First-principles data

Compound & Space group & Case & Functional & Result & experimental value \\
\hline
zinc-blende CdTe & F-43m & (110) surface, 9.4 Å film & DFT-LDA & E$_{vac}$ − E$_{VBM}$ 5.4 eV & ionisation energy = 5.8 eV ((110) face) \\
cubic K$_{3}$Sb & Fm$\bar{3}$m & (110) slab, t$_{film}$ = 17.4 Å & optB88-vdW & E$_{vac}$ − E$_{CBM}$ 1.4 eV & K3Sb (cubic, Fm-3m): electron affinity = 0.9 eV (p-type) \\